First-principles data

wurtzite beryllium monosulfide (P63mc, hexagonal) was studied in SevenNet-0 (machine-learned potential), where its V/N equals 14.5 A^3/atom.
Within GGA-PBE, CuRhO2 (R-3m, rhombohedral) (under 6 GPa) (remark: doubtful) is found to have an average Fermi velocity of 3.387 10⁵ m/s.
hcp cobalt metal (P63/mmc, hexagonal) (under uniaxial strain of +1% in the [0001] direction) was studied in EAM (force field), where its V/N equals 11.2 A^3/atom. As measured, unstrained Co (P63/mmc) has a volume of 11.07 Å³/atom (diffraction).
Within GGA-PBEsol, Mn2PtGa (Pmmm, orthorhombic) is found to have a mean density of states in a window of roughly ±0.4 eV centred on EF of 0.782 states/eV per atom and a highest spin magnetic moment among all atomic sites of 3.064 Bohr magnetons.
ScAlN2 (P3m1) (on the lattice of GaAlN2) was studied in r2SCAN meta-GGA, where its computed min. direct gap equals 3.428 eV.
Within optB88-vdW, BiAlSb2Te6 (R3m) is found to have a computed Eg of 0.00 eV.
Within MACE-MPA-0 (machine-learned potential), MnFeNi2 (C2/m, monoclinic) (remark: not the ground state; without LO-TO splitting) is found to have a highest-frequency Γ mode without LO–TO splitting of 251 cm-1.
NaAuF4 (I4/mcm) (+2% biaxial strain in the (110) plane) was studied in GGA-PBEsol, where its V/N equals 14.2 A^3/atom. Experimentally, unstrained NaAuF4 (I4/mcm) has a volume of 13.90 Å³/atom (diffraction).
δ-Ni2Al3 (P-3m1) was studied in GGA-PBEsol, where its ρ equals 4.880 g/cc, its mean nearest-neighbor separation equals 2.420 Å, its lattice parameter a equals 3.998 Å, its c equals 4.874 Å and its mean Ni-site bond distance (CN = 11) equals 2.528 Å. Experimentally, it has a density of 4.787 g/cm³ (X-ray) and a = 4.04 Å (δ, hP5).
Within BLYP, YSc2N3 (I4/mmm, tetragonal) (biaxial ε∥ = +1.6%, (001) plane) is found to have a V/N of 13.4 A^3/atom.
Within GGA-PBE, InGa3N3As (Amm2, orthorhombic) is found to have a formation energy from the elements of -0.13 eV/atom.
Ba2SrCaTi4O12 (I4/mmm, tetragonal) (biaxial ε∥ = -2%, (110) plane) was studied in DFT-LDA, where its V/N equals 11.4 A^3/atom.
Sn2VMn3O8 (C2/m, monoclinic) was studied in r2SCAN meta-GGA, where its total magnetic moment per atom equals 0.20 μB/atom.
Within r2SCAN meta-GGA, LaBiAl2O6 (I-42m, tetragonal) (under uniaxial strain of -1.5% in the [001] direction) is found to have a computed Eg of 3.08 eV.
Within PW91, TiAg (Pm-3m) is found to have a formation energy from the elements of 0.11 eV/atom. Experimentally, TiAg (P4/nmm) has a formation enthalpy of -3.199 kJ/mol, or -0.01658 eV/atom (powder, direct synthesis calorimetry).
Within BLYP, FeCu3Co4Mn4Ni4 (I4mm) (at 10 GPa) is found to have a mean density of states in a window of roughly ±0.4 eV centred on EF of 0.919 states/eV per atom, a spin polarisation near the Fermi level of 5.53 % and a highest spin magnetic moment among all atomic sites of 2.761 Bohr magnetons.